crystal & symmetry & measured & functional & atomic volume [A^3/atom] \\
\hline
AlB2-type B₂Nb & - & - & PET-MAD (a learned potential that was trained on r2SCAN), at its own relaxed structure and not DFT's & 9 \\
IrS₂ & Pnma, orthorhombic & volume 16.54 Å³/atom (diffraction) & HSE06 & 16 \\
Te₂W & Pmn2₁, orthorhombic & - & HSE06 & 29 \\
L12 LuPt3 & Pm-3m & volume 16.33 Å³/atom (diffraction) & r2SCAN & 17 \\
D019 CdMg₃ & - & - & HSEsol & 21 \\
Ba6BiB3S12 & P21/c & volume 25.68 Å³/atom (293 K, diffraction) & optB86b-vdW & 25 \\
GaMnNi₂ & Fm-3m, cubic & - & r2SCAN+rVV10 & 12 \\
cubic BaO₃Zr & Pm-3m, cubic & volume 14.73 Å³/atom (diffraction) & BLYP & 16 \\
rock-salt NbC & Fm-3m & volume 11.16 Å³/atom (diffraction) & MACE-MPA-0 (a learned potential that was trained on PBE), at its own relaxed structure and not DFT's & 11 \\
K₂Mo₂O₇ & P-1, triclinic & volume 15.79 Å³/atom (diffraction) & LDA & 15 \\
KSb & P2₁/c, monoclinic & volume 37.95 Å³/atom (diffraction) & r2SCAN+D3 & 37 \\
PRbSe₆ & Pca2₁, orthorhombic & volume 28.92 Å³/atom (293 K, diffraction) & optB88-vdW & 29 \\
gahnite (Al₂O₄Zn) & - & volume 9.44 Å³/atom (diffraction) & PBEsol & 9 \\
half-Heusler NiSnZr & - & volume 18.91 Å³/atom (diffraction) & MACE-MPA-0 (a learned potential that was trained on PBE), at its own relaxed structure and not DFT's & 19 \\
marcasite-type FeSe₂ & Pnnm, orthorhombic & volume 16.61 Å³/atom (diffraction) & PBE+U & 22 \\
SmCrO3 & Pnma & SmCrO3 (Pm-3m): volume 11.50 Å³/atom (diffraction) & rVV10 & 12 \\